Calculated properties

At the PET-OMat-S+D3(BJ) (machine-learned potential) level, B1 YN (+1.6% uniaxial strain along [110]) shows a lowest optical phonon at the zone centre (negative if imaginary) of 159.1 cm⁻¹. At the MACE-MPA-0+D3(BJ) (machine-learned potential) level, ordered MgS0.5Te0.5 (space group P3m1) (-1% biaxial strain in the (11-20) plane) shows a lowest optical phonon at the zone centre (negative if imaginary) of 55.74 cm⁻¹. At the SevenNet-0 (machine-learned potential) level, CuPb2TeO6 (space group I4/m) shows a lowest optical phonon at the zone centre (negative if imaginary) of -77.08 cm⁻¹. According to DFT-PBE, CaAgAs (space group P-62m) has a lowest optical phonon at the zone centre (negative if imaginary) of 71.34 cm⁻¹. According to PET-MAD-S 1.6 (machine-learned potential), antifluorite Rb2Se (space group Fm-3m) has a lowest optical phonon at the zone centre (negative if imaginary) of 75.87 cm⁻¹. According to SevenNet-l3i5 (machine-learned potential), Mo2W (space group Fmmm) has a lowest optical phonon at the zone centre (negative if imaginary) of 78.63 cm⁻¹. According to SevenNet-0 (machine-learned potential), Hf6AlC7 (space group R-3m) has a lowest optical phonon at the zone centre (negative if imaginary) of 53.11 cm⁻¹. At the GFN1-xTB (tight binding) level, Si (space group C2/m) (+2.4% uniaxial strain along [100]) shows a lowest optical phonon at the zone centre (negative if imaginary) of 89.99 cm⁻¹. At the DFT-PBE level, Ga5Al3N8 (space group P3m1) shows a lowest optical phonon at the zone centre (negative if imaginary) of 65.37 cm⁻¹, a mean electronic relative permittivity of 5.382, a long-wavelength refractive index (mean over directions) of 2.320 and a birefringence (extraordinary less ordinary index) of 0.035. At the DFT-PBE level, ordered Na0.5Li0.5NbS3 (space group R3) shows a lowest optical phonon at the zone centre (negative if imaginary) of 63.45 cm⁻¹. At the DFT-PBE level, LiBeAs (space group P4/nmm) (+2.25% biaxial strain in the (110) plane) shows a lowest optical phonon at the zone centre (negative if imaginary) of 108.0 cm⁻¹, a mean electronic relative permittivity of 9.248 and a long-wavelength refractive index (mean over directions) of 3.041. According to DFT-PBEsol, AgCu3Cl4 (space group P-43m) has a lowest optical phonon at the zone centre (negative if imaginary) of 29.75 cm⁻¹. According to PET-OMat-S (machine-learned potential), ordered Cs3Cd0.5Zn0.5Cl5 (space group I-42m) has a lowest optical phonon at the zone centre (negative if imaginary) of 21.73 cm⁻¹. According to DFT-r2SCAN, Ge3As4 (space group I-43d) has a lowest optical phonon at the zone centre (negative if imaginary) of 54.03 cm⁻¹. According to PET-OMat-S (machine-learned potential), MgCu2TiO4 (space group P-6m2) has a lowest optical phonon at the zone centre (negative if imaginary) of 54.24 cm⁻¹. In experiments on unstrained TiSrO3 (cubic perovskite, Pm-3m), the electronic permittivity is 5.1 (single crystal, ellipsometry). In experiments on unstrained TiSrO3 (cubic, Pm-3m), the refractive index is 2.41 (mean index). At the DFT-PBE level, cubic TiSrO3 (+2% biaxial strain in the (110) plane) shows a lowest optical phonon at the zone centre (negative if imaginary) of -219.4 cm⁻¹, a mean electronic relative permittivity of 6.413 and a long-wavelength refractive index (mean over directions) of 2.532. According to PET-MAD-S 1.6 (machine-learned potential), AlYN2 (space group R-3m) has a lowest optical phonon at the zone centre (negative if imaginary) of 177.5 cm⁻¹. At the DFT (LDA) level, V2Ni (space group Fm-3m) shows a lowest optical phonon at the zone centre (negative if imaginary) of 231.2 cm⁻¹. Experimentally, Pb0.5Sr0.5TiO3 (alloy) has a refractive index of 2.27 (film, at 532 nm). At the DFT-r2SCAN level, Ti2PbSrO6 (space group Pmm2) (+3% shear strain between [001] and [100]) shows a lowest optical phonon at the zone centre (negative if imaginary) of 67.96 cm⁻¹, a mean electronic relative permittivity of 5.774 and a long-wavelength refractive index (mean over directions) of 2.403. According to PET-OMAD-S+D3(BJ) (machine-learned potential), ordered MoS0.5SeTe0.5 (space group P3m1) (at 6 GPa) has a lowest optical phonon at the zone centre (negative if imaginary) of 47.69 cm⁻¹. According to DFT-PBE, rock-salt TiN (space group Fm-3m) (+1.8% shear strain between [110] and [001]) has a lowest optical phonon at the zone centre (negative if imaginary) of 502.4 cm⁻¹. According to DFT-PBEsol, marcasite-type RuSb2 (space group Pnnm) has a lowest optical phonon at the zone centre (negative if imaginary) of 88.60 cm⁻¹. According to DFT-PBE, TaNbP2 (space group Imm2) has a lowest optical phonon at the zone centre (negative if imaginary) of 157.1 cm⁻¹. At the SevenNet-l3i5 (machine-learned potential) level, Pd5Pt4Fe2Mn (space group Pmmm) shows a lowest optical phonon at the zone centre (negative if imaginary) of 61.64 cm⁻¹. At the PBE+D3(BJ) level, ordered AlTe0.5Se0.25S0.25 (space group P3m1) shows a lowest optical phonon at the zone centre (negative if imaginary) of 22.83 cm⁻¹. According to PET-MAD-S 1.6 (machine-learned potential), V3WP4 (space group P-3m1) has a lowest optical phonon at the zone centre (negative if imaginary) of 110.5 cm⁻¹. According to PET-OMat-S (machine-learned potential), Al3RhN (space group Pm-3m) has a lowest optical phonon at the zone centre (negative if imaginary) of 78.63 cm⁻¹. At the PET-OMAD-S+D3(BJ) (machine-learned potential) level, ordered InSe0.5S0.5 (space group R3m) shows a lowest optical phonon at the zone centre (negative if imaginary) of 53.65 cm⁻¹. According to PET-MAD-S 1.6 (machine-learned potential), ordered Mg0.4Hg0.6Se0.2Te0.8 (space group Imm2) has a lowest optical phonon at the zone centre (negative if imaginary) of 20.74 cm⁻¹. At the DFT-PBEsol level, ordered Sc0.5Ga0.5N (space group R-3m) (on the lattice of ScInN2) shows a lowest optical phonon at the zone centre (negative if imaginary) of -36.89 cm⁻¹. At the rigid-ion Morse (force field) level, TiSnBa2O6 (space group P4/mmm) (+3% biaxial strain in the (001) plane) shows a lowest optical phonon at the zone centre (negative if imaginary) of 94.28 cm⁻¹. At the DFT-PBEsol level, PtPdI4 (space group Pc) shows a lowest optical phonon at the zone centre (negative if imaginary) of 32.17 cm⁻¹.